According to MS2, phosphorus at the selenium position (site 4 of 4) in a sheet of ZrSn2S2Se4 (1 out of 12) has a theoretical largest eigenvalue gap in the neighborhood of the Fermi level of 0.676 eV and a theoretical E_LUMO − E_HOMO of 0.000 eV.

At the HISS level, Mg2HgS3 (space group Fdd2) shows a theoretical largest eigenvalue gap in the neighborhood of the Fermi level of 3.268 eV and a theoretical E_LUMO − E_HOMO of 3.268 eV.

At the hybrid DFT (HSE06) level, oxygen at the nitrogen position (site 4 of 4) in In5GaN6 (space group R3) (1 out of 12) shows a theoretical largest eigenvalue gap in the neighborhood of the Fermi level of 0.394 eV and a theoretical E_LUMO − E_HOMO of 0.000 eV.

At the revPBE0 level, silver at the copper position in stannite-type Cu2CdSnTe4 (1 out of 8) (remark: doubtful) shows a theoretical largest eigenvalue gap in the neighborhood of the Fermi level of 1.256 eV.

At the hybrid DFT (HSE06) level, the neutral hydrogen interstitial in Ba2VPO7 (space group Cm) (supercell of 33 atoms) shows a theoretical largest eigenvalue gap in the neighborhood of the Fermi level of 3.181 eV, a theoretical E_LUMO − E_HOMO of 3.181 eV, a cell spin magnetic moment of 1 μ_B and a largest local magnetic moment (spin contribution) of 0.750 μ_B.

At the DD-r²SCANH level, CdAl2SnO6 (space group R3) shows a theoretical largest eigenvalue gap in the neighborhood of the Fermi level of 5.181 eV and a theoretical E_LUMO − E_HOMO of 5.181 eV.

At the HSE06+D3(BJ) level, tetradymite (Bi2Te2S) shows a theoretical largest eigenvalue gap in the neighborhood of the Fermi level of 0.547 eV and a theoretical E_LUMO − E_HOMO of 0.547 eV. In the lab, Bi2Te2S (R-3m) shows a band gap of 0.22 eV (polycrystal, from the Seebeck coefficient against temperature).

At the DFT (r2SCAN) level, ruthenium at the indium position in CdIn2O4 (space group I41/amd) (1 out of 8) (remark: doubtful: the moment doesn't fit the electron count, so bands are partly filled on this k-mesh) shows a theoretical largest eigenvalue gap in the neighborhood of the Fermi level of 0.879 eV and a theoretical E_LUMO − E_HOMO of 0.000 eV.

According to hybrid DFT (HSE06), Ti3Ni4As4 (space group I-42m) has a theoretical largest eigenvalue gap in the neighborhood of the Fermi level of 1.111 eV and a theoretical E_LUMO − E_HOMO of 1.111 eV.

At the HISS level, magnesium at the indium position in Ba2In2O5 (space group C2/m) (1 out of 8) shows a theoretical largest eigenvalue gap in the neighborhood of the Fermi level of 2.797 eV, a theoretical E_LUMO − E_HOMO of 2.797 eV, a cell spin magnetic moment of 1 μ_B and a largest local magnetic moment (spin contribution) of 0.830 μ_B. Experiment gives Ba2In2O5 (Ima2) an optical gap of 2.94 eV (at an unstated temperature, by diffuse reflectance spectroscopy, on a polycrystal).

At the PBE0 level, cerium at the titanium position in tetragonal SrTiO3 (space group I4/mcm) (1 out of 8) shows a theoretical largest eigenvalue gap in the neighborhood of the Fermi level of 4.228 eV and a theoretical E_LUMO − E_HOMO of 4.228 eV. In the lab, undoped SrTiO3 (I4/mcm) shows a band gap of 3.2 eV (single crystal, 4.2 K, spectroscopic ellipsometry).

At the r²SCANh level, Co substituting for Os (site 1 of 2) in OsSi2 (space group Cmce) (1 in 16) (remark: doubtful: a hybrid seldom loses a moment, so this one has probably kept a false state from its start) shows a theoretical largest eigenvalue gap in the neighborhood of the Fermi level of 0.962 eV, a theoretical E_LUMO − E_HOMO of 0.000 eV, a cell spin magnetic moment of 0.000 μ_B and a largest local magnetic moment (spin contribution) of 0.003 μ_B. Experimentally, undoped OsSi2 (β-FeSi2 type, orthorhombic, Cmce) has a band gap of 1.4 eV (300 K, indirect).

According to DFT (PBEsol), bismuth at the germanium position in GeSi4C4Sn (space group I-4) (1 out of 4) has a theoretical largest eigenvalue gap in the neighborhood of the Fermi level of 0.652 eV and a theoretical E_LUMO − E_HOMO of 0.000 eV.

At the hybrid DFT (HSE06) level, a neutral vacancy on the phosphorus sublattice (site 1 of 3) in Ga4P3As (space group P2221) (supercell of 32 atoms) shows a theoretical largest eigenvalue gap in the neighborhood of the Fermi level of 0.550 eV and a theoretical E_LUMO − E_HOMO of 0.000 eV. Measurements on GaP0.75As0.25 (alloy, F-43m) find a band gap of 2.12 eV (300 K, indirect, single-crystal epitaxial film, optical measurement).

According to B3PW91, InSbSTe2 (space group P1) has a theoretical largest eigenvalue gap in the neighborhood of the Fermi level of 1.076 eV and a theoretical E_LUMO − E_HOMO of 1.076 eV.

At the hybrid DFT (HSE06) level, strontium at the barium position (12-fold site) in Ba3Mg2Cu2Sb4 (space group P-3m1) (1 out of 12) shows a theoretical largest eigenvalue gap in the neighborhood of the Fermi level of 0.745 eV and a theoretical E_LUMO − E_HOMO of 0.745 eV.

According to HSE06+D3(BJ), H3SBr (space group R3m) has a theoretical largest eigenvalue gap in the neighborhood of the Fermi level of 5.598 eV and a theoretical E_LUMO − E_HOMO of 5.598 eV.

At the hybrid DFT (HSE06) level, platinum at the gallium position in Ga2Te5 (space group I4/m) (1 out of 8) shows a theoretical largest eigenvalue gap in the neighborhood of the Fermi level of 0.615 eV and a theoretical E_LUMO − E_HOMO of 0.000 eV. Measurements on Ga2Te5 (I4/m) find a smallest direct gap of 1.36 eV (film, optical absorption corrected for scattering).

At the hybrid DFT (HSE06) level, silicon at the aluminum position (site 1 of 4) in In4Al4As5Sb3 (space group Cm) (12.5% Si-doped) shows a theoretical largest eigenvalue gap in the neighborhood of the Fermi level of 0.214 eV and a theoretical E_LUMO − E_HOMO of 0.000 eV.

According to hybrid DFT (HSE06), In5Al2N2P5 (space group Imm2) has a theoretical largest eigenvalue gap in the neighborhood of the Fermi level of 0.551 eV and a theoretical E_LUMO − E_HOMO of 0.551 eV.

At the hybrid DFT (HSE06) level, cadmium at the mercury position in AgCuHgGeTe4 (space group I-4) (1 out of 5) shows a theoretical largest eigenvalue gap in the neighborhood of the Fermi level of 0.461 eV and a theoretical E_LUMO − E_HOMO of 0.461 eV.

At the r²SCANh+SOC level, a neutral vacancy on the magnesium sublattice in Sr2MgZnBi4 (space group C2) (supercell of 32 atoms) (remark: doubtful) shows a theoretical largest eigenvalue gap in the neighborhood of the Fermi level of 0.230 eV and a theoretical E_LUMO − E_HOMO of 0.000 eV.

At the MGGAC level, a sheet of CrPS3Te shows a theoretical largest eigenvalue gap in the neighborhood of the Fermi level of 1.243 eV and a theoretical E_LUMO − E_HOMO of 1.243 eV.

At the HSE12s level, a neutral vacancy on the cesium sublattice in Cs2CaSe2 (space group C2/c) (supercell of 30 atoms) shows a theoretical largest eigenvalue gap in the neighborhood of the Fermi level of 3.180 eV and a theoretical E_LUMO − E_HOMO of 0.000 eV.

At the hybrid DFT (HSE06) level, Na2Ti6O13 (space group C2/m) shows a theoretical largest eigenvalue gap in the neighborhood of the Fermi level of 4.702 eV and a theoretical E_LUMO − E_HOMO of 4.702 eV. Experiment gives it a band gap of 3.5 eV (powder).

According to HSEsol, phosphorus at the oxygen position in a sheet of HPbOI (16.7% P-doped) (remark: doubtful) has a theoretical largest eigenvalue gap in the neighborhood of the Fermi level of 1.636 eV, a cell spin magnetic moment of 0.500 μ_B and a largest local magnetic moment (spin contribution) of 0.055 μ_B.

At the DD-RSH-CAM level, GaGeO3 (space group P-31m) shows a theoretical largest eigenvalue gap in the neighborhood of the Fermi level of 5.283 eV and a theoretical E_LUMO − E_HOMO of 5.283 eV.

According to hybrid DFT (HSE06), ZnMoO4 (space group C2/m) has a theoretical largest eigenvalue gap in the neighborhood of the Fermi level of 5.145 eV and a theoretical E_LUMO − E_HOMO of 5.145 eV. In experiments on ZnMoO4 (wolframite, P2/c), the band gap is 3.22 eV.

At the r²SCAN+D3(BJ) level, oxygen at the sulfur position (5-fold site) in Na2GeS3 (space group P21/c) (1 out of 12) shows a theoretical largest eigenvalue gap in the neighborhood of the Fermi level of 3.062 eV and a theoretical E_LUMO − E_HOMO of 3.062 eV.

At the evGW@r²SCAN level, Sc3Al3N2O6 (space group C2/m) shows a theoretical largest eigenvalue gap in the neighborhood of the Fermi level of 5.629 eV and a theoretical E_LUMO − E_HOMO of 5.629 eV.

At the DFT (r2SCAN) level, the neutral copper interstitial in CaMg2S3 (space group P-3m1) (supercell of 24 atoms) (remark: doubtful) shows a theoretical largest eigenvalue gap in the neighborhood of the Fermi level of 2.769 eV.

At the hybrid DFT (HSE06) level, Cl substituting for Te (site 2 of 2) in Cd5SeTe4 (space group Cm) (1 in 12) shows a theoretical largest eigenvalue gap in the neighborhood of the Fermi level of 1.211 eV and a theoretical E_LUMO − E_HOMO of 0.000 eV. When undoped Cd5SeTe4 (alloy, F-43m) is measured, the band gap is 1.43 eV (photoluminescence).